Computed values

Hg-1223 (HgBa₂Ca₂Cu₃O₈) / PET-OMAD-S (machine-learned potential) / volume 15 Å^3/atom
zinc-blende indium(III) phosphide / Vashishta (force field) / volume 25 Å^3/atom; vs experiment: volume 25.27 Å³/atom (diffraction)
Sn₄SiC₃ (Pmm2), at a pressure of 0.5 GPa / rVV10 / volume 19 Å^3/atom
Rb₂TlScCl₆ (Fm-3m) / GGA-PBEsol / volume 32 Å^3/atom
V₂WTa₂C₅ (R-3m) / MACE-MPA-0 (machine-learned potential) / volume 10 Å^3/atom
Pb₂SiN₂Cl₂ (C2/m), at a pressure of 4 GPa / DFT-LDA / volume 18 Å^3/atom
KAlMo2O8 (P-3m1), at 4.5 GPa / PET-OMat-S (machine-learned potential) / volume 15 Å^3/atom
CoNiAl₂ (Pmm2), -0.5% strain applied along the [001] axis / PET-MAD-S 1.6 (machine-learned potential) / volume 12 Å^3/atom
KTaO₂S (P4/mmm), at a pressure of 15 GPa / SevenNet-l3i5 (machine-learned potential) / volume 15 Å^3/atom
K₂AgInCl₆ (Fm-3m) / PET-MAD-S 1.6+D3(BJ) (machine-learned potential) / volume 27 Å^3/atom
W3Nb3PtAg (Pmmm) / PET-MAD-S 1.6 (machine-learned potential) / volume 17 Å^3/atom
BaSnHf₂O₆ (P4/mmm), at a pressure of 10 GPa / GGA-PBEsol / volume 13 Å^3/atom
RbKH₄N₂ (Pm), +0.75% strain applied along the [100] axis / PET-OMAD-S (machine-learned potential) / volume 14 Å^3/atom
B1-MoN (Fm-3m) / PET-OMAD-S (machine-learned potential) / volume 10 Å^3/atom; vs experiment: MoN (P63mc): volume 10.01 Å³/atom (diffraction)
C14 W₂Ni₃Si, -1% strain applied along the [0001] axis / SevenNet-l3i5 (machine-learned potential) / volume 12 Å^3/atom
TiZrTaV (Pmm2) / GGA-PBEsol / volume 17 Å^3/atom
SnSi₃C₂Ge₂ (Cm), +1% strain applied along the [100] axis / PET-OMat-S (machine-learned potential) / volume 17 Å^3/atom
Al₃InAs₄ (P-43m), +1% strain applied along the [110] axis / MACE-MPA-0+D3(BJ) (machine-learned potential) / volume 24 Å^3/atom
Au2ZnSnS4 (I-42m) / r²SCAN / volume 23 Å^3/atom
rock-salt barium monoselenide / PET-OMat-S+D3(BJ) (machine-learned potential) / volume 36 Å^3/atom; vs experiment: volume 35.94 Å³/atom (diffraction)
In₂NSb (Cm), -1.2% strain applied along the [100] axis / GGA-PBEsol / volume 23 Å^3/atom
HfZrS₂Se₂ (P3m1), under biaxial strain of +1.2% in the (0001) plane / PBE+D3(BJ) / volume 23 Å^3/atom
ε-elemental iron, +3% strain applied along the [11-20] axis / PET-OMAD-S (machine-learned potential) / volume 10 Å^3/atom; vs experiment: unstrained Fe (Im-3m): volume 11.78 Å³/atom (diffraction)
InGaP₂ (P3m1), under biaxial strain of -0.75% in the (10-10) plane / GGA-PBEsol / volume 23 Å^3/atom